DFT results

## HeSr3Al2O6 (I4/mmm)
HSE06 hybrid DFT results
computed direct gap E_g^dir: 6.05 eV
computed band gap with SOC: 5.16 eV

## Bi2Te3 (R-3m)
HSE06+D3 results
computed direct gap E_g^dir: 0.63 eV
computed band gap with SOC: 0.17 eV
density: 8.21 g/cc
decomposition energy ΔE_d (compound minus competing phases): -64 meV atom⁻¹
expt.: smallest direct gap = 0.18 eV, band gap = 0.15 eV (300 K), density = 7.86 g/cm³ (trigonal)

## Tl2Cu2SnS4 (Ibam)
HSE06 hybrid DFT results
computed direct gap E_g^dir: 1.54 eV
computed band gap with SOC: 0.87 eV
expt.: band gap = 1.4 eV (powder)

## LuInO3 (Ibca)
HSE06 hybrid DFT results
computed direct gap E_g^dir: 3.60 eV
computed band gap with SOC: 3.59 eV

## ordered MgSnSb1.5P0.5 (C2)
HSE06 hybrid DFT results
computed direct gap E_g^dir: 1.10 eV
computed band gap with SOC: 0.97 eV

## SD-Li2PO2N
HSE06+D3 results
computed direct gap E_g^dir: 7.95 eV
density: 2.76 g/cc
decomposition energy ΔE_d (compound minus competing phases): -5 meV atom⁻¹

## langasite Ba3Fe3TaSi2O14
r2SCAN+U results
computed direct gap E_g^dir: 3.14 eV

## GaSb3O6 (Cmc21)
HSE06 hybrid DFT results
computed direct gap E_g^dir: 4.22 eV
computed band gap with SOC: 4.02 eV
density: 5.24 g/cc
decomposition energy ΔE_d (compound minus competing phases): 142 meV atom⁻¹

## MnI2 (P-3m1)
HSE06 hybrid DFT results
computed direct gap E_g^dir: 3.72 eV
expt.: MnI2 (P-3m1): band gap = 4.4 eV (film, 1 layer, scanning tunnelling microscopy and spectroscopy)

## ordered Cd0.2Zn0.8Te0.8S0.2 (Imm2)
HSE06 hybrid DFT results
computed direct gap E_g^dir: 2.02 eV
computed band gap with SOC: 1.79 eV

## CsTmW2O8 (P-3m1)
HSE06 hybrid DFT results
remark: 4f levels left out
computed direct gap E_g^dir: 6.38 eV
computed band gap with SOC: 6.20 eV

## AuSiP (R3m)
HSE06 hybrid DFT results
computed direct gap E_g^dir: 1.65 eV
computed band gap with SOC: 1.34 eV